DFT results

Task: estimate the r2SCAN result for monoclinic In₄SSe (C2/m) ((001)-plane biaxial strain: +2%).
Answer: volume 26.9 Å³ per atom

Task: estimate the MACE-MPA-0 (machine-learned potential) result for Hf2Ti3Mn (R-3m).
Answer: E_form -0.07 eV atom⁻¹

Task: estimate the HSE06 result for tetragonal LaAuGa₆ (P4/mmm).
Answer: volume 19.9 Å³ per atom

Q: What does HSE12 give for monoclinic NaGaAs (C2/m) (at 6 GPa)?
A: The wavenumber of the lowest-lying optical phonon at the Brillouin zone centre (negative if imaginary) is 85.43 cm⁻¹.

Q: What does r2SCAN give for monoclinic CrPt₂Ni₂ (C2/m) (cell parameters taken from WPt₂Ni₂)?
A: The mean nearest-neighbour distance is 2.601 Å and the ⟨d⟩ from the Cr site to its 12 NNs is 2.666 Å.

Task: estimate the r2SCAN result for hexagonal Cs₆Br₅Cl (P-62m).
Answer: static relative permittivity 5.3

Task: estimate the SevenNet-0 (machine-learned potential) result for tetragonal MnPt₂Ga (P4/mmm) (remark: not the ground state).
Answer: E_form -0.52 eV atom⁻¹

Q: What does r2SCAN+rVV10 give for rhombohedral Pb₂TeCl₂ (R-3m)?
A: The m_e* is 0.25 m_0.

Task: estimate the HSE06 result for tetragonal MgBeGe₂P₄ (I-4) (+2% biaxial strain in (110), no Poisson relaxation).
Answer: computed bandgap 1.77 eV

Q: What does r2SCAN-L give for tetragonal PdAu₂Zn (P4mm)?
A: The electronic DOS in a window of about ±0.2 eV centered on the Fermi energy is 0.294 states/eV per atom and the avg. Fermi velocity v_F is 9.487 10⁵ m/s.

Q: What does HSE06 give for Nb4Ti2Mo3 (P-3m1)?
A: The computed bandgap is 0.00 eV.

When GaAs (F-43m) is measured, the thermal conductivity is 0.46 W/(cm K) (300 K).
Q: What does r2SCAN give for gallium arsenide?
A: The lattice thermal conductivity at 300 K, averaged over x, y and z is 43.97 W m⁻¹ K⁻¹ and the average lattice thermal conductivity of the isotopically pure crystal at 300 K is 45.13 W m⁻¹ K⁻¹.

Q: What does PBEsol+D3(BJ) give for monoclinic Mg₆SSe₂Te₃ (Pm) (remark: doubtful: it includes the strain energy of another functional's geometry)?
A: The E_form is -0.99 eV atom⁻¹.

When TeSbI (phase not stated) is measured, the optical gap is 1.25 eV (along c, E parallel to c).
Task: estimate the HSE06+D3(BJ) result for monoclinic TeSbI (P2₁/m).
Answer: computed bandgap 1.31 eV

Task: estimate the AM05 result for tetragonal Au₂CuAl (P4/mmm) (cell parameters taken from Pt₂CuAl).
Answer: computed bandgap 0.00 eV

Experimentally, Bi2Se2Te (R-3m) has a volume of 29.43 Å³/atom (diffraction).
Task: estimate the PET-OMat-S+D3(BJ) (machine-learned potential) result for skippenite (Bi₂Se₂Te).
Answer: volume 30.1 Å³ per atom

Q: What does PBEsol give for tetragonal SrCa₂LaRu (P4/mmm)?
A: The elastic modulus C33 is 94.03 GPa, the elastic modulus C44 is 18.80 GPa, the direction-averaged Drude plasma frequency is 2.828 eV, the in-plane Drude plasma frequency is 2.754 eV, the intraband plasma energy for polarisation parallel to the c axis is 2.969 eV and the ρ_0λ averaged over transport directions is 23.36 10⁻¹⁶ Ω m².

Task: estimate the PBEsol result for TaSi (Pnma) (-1% uniaxial strain along [001]) (remark: without LO-TO splitting).
Answer: highest optical phonon frequency at Γ 442 cm⁻¹

Task: estimate the r2SCAN+D3(BJ)-ATM+SOC result for orthorhombic BaSrSnGe (Amm2).
Answer: E_form -0.77 eV atom⁻¹

Q: What does r2SCAN+rVV10 give for hexagonal MoWSe₂Te₂ (P-6m2)?
A: The E_form is -0.43 eV atom⁻¹.

Q: What does r2SCAN give for tetragonal KSrSb (P4/nmm)?
A: The E_form is -0.94 eV atom⁻¹.

Q: What does Stillinger-Weber (force field) give for trigonal Cd₃SSe₂ (P3m1)?
A: The wavenumber of the lowest-lying optical phonon at the Brillouin zone centre (negative if imaginary) is 37.09 cm⁻¹.

Q: What does r2SCAN+rVV10 give for CsCl-type TiCo?
A: The electronic DOS in a window of about ±0.2 eV centered on the Fermi energy is 0.597 states/eV per atom, the avg. Fermi velocity v_F is 4.214 10⁵ m/s, the spin polarization near the Fermi level is 65.92 % and the maximum spin magnetic moment on a single atom is 1.360 μ_B.

Measurements on In0.75Ga0.25As (alloy, F-43m) find a band gap of 0.57 eV (12 K, band-to-band photoluminescence peak).
Q: What does HSE06 give for orthorhombic In₃GaAs₄ (Pmm2)?
A: The computed direct gap E_g,dir is 0.502 eV.